Simulation summary

In experiments on YPtSb (F-43m), the band gap is 0.16 eV (high-temperature resistivity). At the HSE level, YPtSb [P63mc] shows a theoretical E_gap of 0.00 eV.
According to r2SCAN+rVV10, GdXeBr₃ [I4₁32, No. 214] has a density of 4.45 g/cm3, an energy relative to the most stable decomposition products of 26 meV atom⁻¹ and a cohesion energy of 3.45 eV atom⁻¹.